Calculated properties

[DFT (PBEsol)] trigonal Al5Ga3As4Sb4 [P3m1], Be replacing Al (Be_Al) (site 4 of 5), with 20% beryllium: a-axis lattice constant = 4.114 angstrom, unit cell dimension c = 27.43 angstrom, mean distance between the dopant and its 4 nearest neighbours = 2.388 angstrom, volume change per atom = -3.265 %
[DFT (PBEsol)] cubic Bi3Sr4 [I-43d]: a-axis lattice constant = 10.04 angstrom; vs measured: a = 10.101 Å (single crystal, single-crystal X-ray diffraction)
[rev-vdW-DF2] MoVS4 [P-6m2]: a-axis lattice constant = 3.164 angstrom, unit cell dimension c = 12.07 angstrom
[PBE+D3(BJ)] trigonal ordered ZrSe0.5Te1.5 [P3m1]: a-axis lattice constant = 3.814 angstrom, unit cell dimension c = 13.39 angstrom
[DFT (PBE)] triclinic Zn5MgO6 [P1], Ga replacing Zn (Ga_Zn) (site 5 of 5), sublattice concentration 1/10: a-axis lattice constant = 3.299 angstrom, unit-cell parameter b = 5.311 angstrom, unit cell dimension c = 8.707 angstrom, mean distance between the dopant and its 4 nearest neighbours = 1.921 angstrom, volume change per atom = 1.010 %
[DFT (PBE)] Si2N2O [Cmc21], Sb substituting for Si, 1 in 12: a-axis lattice constant = 9.136 angstrom, unit-cell parameter b = 5.578 angstrom, unit cell dimension c = 4.944 angstrom, mean distance between the dopant and its 4 nearest neighbours = 2.057 angstrom, volume change per atom = 3.390 %
[DFT (r2SCAN)] orthorhombic B4N3As [Pmm2]: a-axis lattice constant = 2.775 angstrom, unit-cell parameter b = 5.631 angstrom, unit cell dimension c = 3.911 angstrom
[DFT (PBEsol)] tetragonal Pd5Ti3 [P4/mmm], Mg replacing Ti (Mg_Ti) (next to 10 Pd and 4 Ti), sublattice concentration 1/12: a-axis lattice constant = 3.261 angstrom, unit cell dimension c = 11.37 angstrom, mean distance between the dopant and its 14 nearest neighbours = 2.920 angstrom, volume change per atom = 0.390 %